Simulation summary

Q: What does PBEsol give for CHfN2Ti6Zr2 in Cm?
A: The heat of formation is -0.90 eV atom⁻¹.

Task: estimate the HSE06 result for SnZr3 in P63/mmc.
Answer: lowest zone-centre optic mode frequency (negative when imaginary) 51.13 cm⁻¹

Task: estimate the HISS result for R-diniobium pentoxide (-3% strain applied along the [001] axis).
Answer: V/N 13.4 Å3/atom
When unstrained Nb2O5 (C2/m) is measured, the volume is 14.64 Å³/atom (diffraction).

Q: What does sX-LDA give for CdHgSeTe3Zn2 in Cm (biaxially strained by +1% in the (001) plane)?
A: The theoretical band gap Eg is 0.92 eV.

Task: estimate the HSE06 result for CaGa4Zn2 in I4/mmm (remark: without LO-TO splitting).
Answer: ω_max(Γ) 292 cm⁻¹

Task: estimate the PBEsol result for Ca2MgRh2 in Immm.
Answer: lattice parameter a 4.204 Å, b-axis length 5.760 Å, unit-cell parameter c 8.592 Å, ρ 4.952 g/cm3 and average nearest-neighbor distance 2.771 Å

Q: What does PBEsol give for Cu2GeLi in Fm-3m?
A: The density of states N(E) averaged over approximately EF ± 0.2 eV is 0.230 states/eV per atom, the Fermi velocity averaged over the Fermi surface is 10.84 10⁵ m/s, the polycrystalline shear modulus in the Voigt-Reuss-Hill approximation is 45.90 GPa, the Hill-averaged Young's modulus is 120.0 GPa, the elastic stiffness c11 is 125.3 GPa and the elastic stiffness c12 is 93.36 GPa.

Q: What does r2SCAN+rVV10+SOC give for At2CsFr in P4/mmm (biaxially strained by +0.8% in the (001) plane)?
A: The V/N is 51.9 Å3/atom.

Task: estimate the r2SCAN result for AlCuRu2 in R-3m.
Answer: lowest zone-centre optic mode frequency (negative when imaginary) 79.87 cm⁻¹

Task: estimate the PBEsol result for C2CaCu2 in Fddd (at the lattice parameters of CaRu2C2).
Answer: total EPC strength λ 1.008 and 300 K electron mean free path 2.154 nm

Q: What does HISS give for F2HLi in P63/mmc?
A: The theoretical band gap Eg is 11.89 eV.

Task: estimate the HSE06 result for MgPb2S4Sn in P2/m (ε = +2.4% along [100], all other strain components zero).
Answer: theoretical band gap Eg 0.25 eV

Q: What does PBEsol give for GeIn2O6Si in P31m?
A: The B0 is 113 GPa.

Q: What does HSE06 give for WMoGeSi3 in Cm?
A: The V/N is 13.7 Å3/atom.

Task: estimate the PBEsol result for AlCuNi2 in P4/mmm.
Answer: elastic stiffness c33 233.4 GPa, elastic stiffness c44 141.9 GPa, ν_VRH 0.297, polycrystalline longitudinal sound velocity 6.272 km/s, polycrystalline shear wave velocity 3.370 km/s and elastic Debye temperature θD 501.3 K

Q: What does rVV10 give for Hf3S3Se2Te in P3m1?
A: The B0 is 36 GPa.

Q: What does LDA give for NbSi in P213?
A: The theoretical band gap Eg is 0.00 eV.

Task: estimate the PBEsol result for Li3S3TaTe in R3m (remark: doubtful).
Answer: conduction-band effective mass 1.71 m_e

Task: estimate the DD-RSH-CAM result for CuGeS4Tl in I-4.
Answer: theoretical minimum vertical band gap 1.796 eV

Task: estimate the r2SCANh result for GeSiO4 in Cmmm (+2% biaxial strain in the (001) plane, other dimensions held).
Answer: theoretical band gap Eg 4.51 eV

Q: What does HSE06 give for C4HfTa3 in Cmmm?
A: The theoretical band gap Eg is 0.00 eV.

Q: What does HISS+SOC give for Be2CdMg3Te6 in Cm (remark: doubtful: it includes the strain energy of another functional's geometry)?
A: The mixing energy relative to Be5CdTe6 and Mg5CdTe6 in the P31m structure is 42.69 meV/atom.

Q: What does DD-r2SCANH give for MgNa2Se4Ti in I-4 (1 GPa)?
A: The theoretical band gap Eg is 3.65 eV.

Q: What does SevenNet-0 (machine-learned potential) give for YScN2 in C2/m?
A: The V/N is 13.2 Å3/atom.